Computed values

tetragonal Hf1 Se4 V1 (P4/mmm) | DFT (PBE) | highest spin moment of any atom: 1.946 μ_B
Cr1 P1 Se4, freestanding sheet, strained -1.2% along both in-plane axes | DFT (PBEsol) | highest spin moment of any atom: 2.651 μ_B | ΔE vs. the undeformed cell: 2.418 meV atom⁻¹ | average in-plane stress (tensile positive): -0.878 N/m
SrRuO3 (I4/mcm) | DFT (PBE) (remark: doubtful) | highest spin moment of any atom: 1.270 μ_B; vs expt.: SrRuO3 (Pnma): ordered moment 1.4 μB (for Ru, neutron powder diffraction)
TlCrSi2O6 (C222) | r2SCAN meta-GGA | highest spin moment of any atom: 2.760 μ_B
triclinic Cl5 Re2 S4 (P1) | r2SCAN+rVV10 | highest spin moment of any atom: 0.868 μ_B
β-manganese pyrovanadate (C2/m) | vdW-DF | highest spin moment of any atom: 4.386 μ_B; vs expt.: Mn2V2O7 (alpha, triclinic, P-1): ordered moment 5.19 μB (single crystal, for Mn, 4 K, single-crystal neutron diffraction refinement)
monoclinic Ca3 Cr1 O6 Ru1 (C2/c) | PBE+U | highest spin moment of any atom: 3.520 μ_B
orthorhombic C3 Fe1 Mn3 (Cmcm) | DFT (PBE) | highest spin moment of any atom: 2.350 μ_B
Cl6 Mn1 Ru1, freestanding sheet | RPBE (remark: doubtful) | highest spin moment of any atom: 3.712 μ_B
monoclinic Fe1 Ni1 O2 (P2/m) | DFT-LDA | highest spin moment of any atom: 3.563 μ_B
Sr2TiMnO6 (Fm-3m) | PBE+U | highest spin moment of any atom: 2.990 μ_B
rhombohedral ordered MnPS1.5Se1.5 (R3) | r2SCAN+rVV10 | highest spin moment of any atom: 4.376 μ_B; vs expt.: MnPS1.5Se1.5 (alloy, layered rhombohedral, MnPSe3 type, R-3): ordered moment 4.37 μB (for Mn, 15 K, neutron magnetic PDF)
rhombohedral As2 K1 Mn2 O8 (R-3) | PBE+U | highest spin moment of any atom: 4.360 μ_B
tetragonal Co1 Na5 O2 S1 (P4/mmm), -0.5% biaxial strain parallel to (001) | PBE0 | highest spin moment of any atom: 1.942 μ_B
cubic Ca2 Ga1 O6 V1 (Fm-3m) | PBE+U | highest spin moment of any atom: 0.000 μ_B
orthorhombic B5 Ni3 W2 (Imm2) | DFT (PBE) | highest spin moment of any atom: 0.000 μ_B
tetragonal Hf1 O4 V1 (I-4m2), FM state | DFT (PBEsol) | highest spin moment of any atom: 0.808 μ_B
Ag1 Cr1 P2 Se6, freestanding sheet, ε_yy = +3.6%, other strain components zero, y in-plane and ⊥ shortest lattice vector | DFT (PBEsol) | highest spin moment of any atom: 2.691 μ_B | ΔE vs. the undeformed cell: 7.333 meV atom⁻¹ | uniaxial stress (tension positive): 1.945 N/m
cubic Co1 Cr4 Mg1 O8 (F-43m) | PBE+U | highest spin moment of any atom: 2.960 μ_B
rhombohedral Fe3 Li3 Ni1 O8 (R-3m) | r2SCAN meta-GGA | highest spin moment of any atom: 4.102 μ_B
rhombohedral Mn7 O12 Sn1 (R-3) | r2SCAN meta-GGA | highest spin moment of any atom: 3.880 μ_B
Ti6Co16Ge7 (Fm-3m) | DFT (PBE) | highest spin moment of any atom: 0.000 μ_B
orthorhombic Cr1 Se4 V1 (Imma), at p = 2 GPa | HSE06 hybrid DFT | highest spin moment of any atom: 2.888 μ_B
CsKVF5 (C2/m) | PBE+U | highest spin moment of any atom: 1.890 μ_B
trigonal Mn1 O2 Zn1 (P3m1), AFM, alternating (0001) planes | DFT (PBE) | highest spin moment of any atom: 4.256 μ_B
rhombohedral manganese sulfide (R-3m), (0001) biaxial strain, ε_∥ = -3.6%, ε_⊥ = 0 | DFT (PBEsol) | highest spin moment of any atom: 3.779 μ_B | average in-plane normal stress (+ tensile, − compressive): -7.499 GPa; vs expt.: unstrained MnS (α, Fm-3m): ordered moment 5 μB (for Mn, 4.2 K)
Cr5Mn5Ni2O16 (Cm) | r2SCAN meta-GGA | highest spin moment of any atom: 4.430 μ_B
orthorhombic copper(II) fluoride (Pbca), ε_[100] = +1%, uniaxial | rVV10 | highest spin moment of any atom: 0.640 μ_B | ΔE vs. the undeformed cell: 0.252 meV atom⁻¹ | uniaxial tensile stress (negative in compression): 0.696 GPa; vs expt.: unstrained CuF2 (monoclinic distorted rutile, P21/c): ordered moment 0.75 μB (for Cu, neutron powder diffraction)
LaGdV2O6 (P4/mmm), at 4 GPa | HSEsol (remark: not the ground state) | highest spin moment of any atom: 7.013 μ_B
cubic cobalt(II,III) oxide, -2.25% biaxial strain parallel to (111) | PBE+U (remark: not the ground state) | highest spin moment of any atom: 2.295 μ_B; vs expt.: unstrained Co3O4 (spinel, Fd-3m): ordered moment 3.4 μB (for Co, neutron diffraction)
Gd2O3 (P6/mmm) | HSE06 hybrid DFT | highest spin moment of any atom: 6.849 μ_B
tetragonal Mn2 O6 Te1 (P4_2/mnm) | DFT (PBEsol) | highest spin moment of any atom: 2.890 μ_B